Task: estimate the GGA-PBEsol result for ordered Mg₀.₅Cd₀.₅S₀.₅Se₀.₅ (No. 25).
Answer: calculated band gap E_g 1.58 eV

Q: What does GGA-PBEsol give for In1 Li1 Te2 (No. 122) (cell parameters taken from LiGaTe₂)?
A: The reciprocal of the direction-averaged inverse hole effective mass is 0.315 m_0, the shear modulus (VRH average) is 8.63 GPa, the Young's modulus (Voigt–Reuss–Hill average) is 24.16 GPa, the single-crystal elastic constant C11 is 48.49 GPa and the single-crystal elastic constant C12 is 32.87 GPa.

Task: estimate the HSE06@PBE result for theta-Al₂O₃ (No. 12) (uniaxial strain ∥ [010]: +0.8%).
Answer: calculated band gap E_g 6.66 eV
Measurements on unstrained Al2O3 (θ, C2/m) find a band gap of 7.4 eV.

Q: What does r2SCAN meta-GGA give for Bi1 Nb1 O6 Pb2 (No. 123) (under an applied pressure of 2 GPa)?
A: The lattice parameter along the a axis is 4.217 Å, the unit-cell parameter c is 8.412 Å, the ρ is 9.016 g cm⁻³, the avg. NN distance r_NN is 2.224 Å, the shortest Pb–neighbor distance in the first coordination shell is 2.973 Å and the longest Pb bond length in the first coordination shell is 2.987 Å.

Q: What does r2SCAN+D3(BJ) give for cubic BN (under an applied pressure of 1.5 GPa)?
A: The average volume per atom is 5.8 A^3/atom.
When BN (F-43m) at ambient pressure is measured, the volume is 5.91 Å³/atom (diffraction).

Task: estimate the bond-order (force field) result for Cd4ZnTe5 (Imm2) (-1% biaxial strain in the (001) plane).
Answer: average volume per atom 32.3 A^3/atom

Q: What does GGA-PBE give for Br1 Cl2 Rb3 (No. 187) (uniaxial strain ∥ [0001]: -1.2%)?
A: The E_strained − E_unstrained is 0.498 meV per atom and the σ (uniaxial, tension positive) is -0.307 GPa.

Task: estimate the PET-MAD-S 1.6 (machine-learned potential) result for Al1 La1 O6 Sc1 Y1 (No. 146) (+0.8% (101̄0) biaxial strain).
Answer: E_strained − E_unstrained 1.396 meV per atom and average in-plane stress (tensile positive) 2.342 GPa

Task: estimate the SevenNet-l3i5 (machine-learned potential) result for Ca1 Se6 Sn1 Zr2 (No. 123).
Answer: heat of formation -0.93 eV per atom

Q: What does PET-OMAD-S (machine-learned potential) give for Ga1 H1 Sn1 Sr1 (No. 156)?
A: The wavenumber of the lowest-lying optical phonon at the Brillouin zone centre (negative if imaginary) is 106.8 cm⁻¹.

Task: estimate the PET-OMAD-S (machine-learned potential) result for ordered HgS₀.₇₅Se₀.₂₅ (No. 166) (under an applied pressure of 1.5 GPa).
Answer: average volume per atom 20.4 A^3/atom

Q: What does MACE-MPA-0 (machine-learned potential) give for Nb2 O9 Sn1 Sr3 (No. 123)?
A: The K_0 is 146 GPa.

Q: What does HSE06@PBE give for Bi4 Cl1 O4 P1 (No. 12) (under biaxial strain of -3% in the (001) plane, other dimensions fixed)?
A: The calculated band gap E_g is 0.84 eV.

Task: estimate the GGA-PBEsol result for As1 Ca1 In1 (No. 194).
Answer: average volume per atom 24.7 A^3/atom

Q: What does GGA-PBE give for ordered Mg₀.₄Zn₀.₆O (No. 160) (under an applied pressure of 2 GPa)?
A: The lattice parameter along the a axis is 3.254 Å, the unit-cell parameter c is 39.62 Å, the ρ is 4.453 g cm⁻³, the avg. NN distance r_NN is 1.983 Å, the shortest Mg–neighbor distance in the first coordination shell is 1.975 Å and the longest Mg bond length in the first coordination shell is 1.981 Å.

Task: estimate the PET-MAD-S 1.6 (machine-learned potential) result for B1 KI (uniaxial strain ∥ [110]: -1.5%).
Answer: average volume per atom 44.1 A^3/atom
Experimentally, unstrained KI (Fm-3m) has a volume of 44.09 Å³/atom (diffraction).

Task: estimate the r2SCAN+rVV10 result for Fe2 Mn2 Ni5 Pt1 (No. 99) (uniaxial strain ∥ [001]: -0.5%).
Answer: average DOS within approximately ±0.2 eV of the Fermi level 0.732 states/eV per atom, spin polarisation in the vicinity of the Fermi level -60.75 % and largest on-site spin moment 3.660 Bohr magnetons

Q: What does MACE-MPA-0+D3(BJ) (machine-learned potential) give for Ba2 O9 Sr1 Ti3 (No. 164)?
A: The wavenumber of the lowest-lying optical phonon at the Brillouin zone centre (negative if imaginary) is -161.1 cm⁻¹.

Task: estimate the GGA-PBE result for a 2D sheet of Mo1 Re1 S7 Se1 W2 (remark: doubtful).
Answer: workfunction 3.86 eV

Task: estimate the GGA-PBE result for ordered Hf₀.₂₅Ti₀.₇₅N (No. 12) (+3% (001) biaxial strain).
Answer: average volume per atom 10.6 A^3/atom

Task: estimate the GGA-PBEsol result for Co2 Rh1 Ta1 (No. 123).
Answer: Debye temperature Θ_D from the average sound velocity 483.4 K

Q: What does GGA-PBE give for Pb5S2Se3 (C2/m)?
A: The average volume per atom is 29.2 A^3/atom.

Q: What does PBEsol+D3(BJ) give for Cu1 I1 O4 (No. 121) (remark: doubtful)?
A: The average DOS within approximately ±0.2 eV of the Fermi level is 0.214 states/eV per atom.

Task: estimate the PBE+U result for Cd1 Mn1 O2 (No. 12) ([100] axis strained by +1.6%, remaining dimensions unchanged) (remark: doubtful).
Answer: E_strained − E_unstrained 2.085 meV per atom and σ (uniaxial, tension positive) 3.322 GPa

Task: estimate the HSE06@PBE result for tetragonal LaOCl (-3% (001) biaxial strain).
Answer: calculated smallest valence-to-conduction band gap at the same k-point 6.119 eV

Task: estimate the r2SCAN+rVV10 result for Cu3 Mg2 O5 (No. 44).
Answer: magnetic moment per atom 0.30 μB/atom

Q: What does PBE+U give for Ca1 Ir4 Mn3 O12 (No. 204)?
A: The magnetic moment per atom is 0.55 μB/atom.

Q: What does SevenNet-l3i5 (machine-learned potential) give for Ag1 Au1 Sn8 (No. 21) (-1.5% (001) biaxial strain)?
A: The E_strained − E_unstrained is 2.039 meV per atom and the average in-plane stress (tensile positive) is -0.832 GPa.

Task: estimate the MS2 result for Ag3AuIn4N4I4 (C2) (+2.4% uniaxial strain along [010]).
Answer: calculated band gap E_g 0.00 eV

Q: What does BLYP give for cubic RbCdF₃ (cell parameters taken from KCdF₃)?
A: The calculated smallest valence-to-conduction band gap at the same k-point is 4.325 eV.

Q: What does GGA-PBEsol give for Fe1 Pd1 (No. 194) (-2% (0001) biaxial strain)?
A: The magnetic moment per atom is 1.57 μB/atom.
Experimentally, unstrained Fe1 Pd1 (disordered fcc, Fm-3m) has a saturation moment per atom of 1.5 μB (298 K, atomically disordered).

Q: What does HSE06 hybrid DFT give for Cl1 F2 La2 Sb1 (No. 99)?
A: The calculated band gap E_g is 0.69 eV.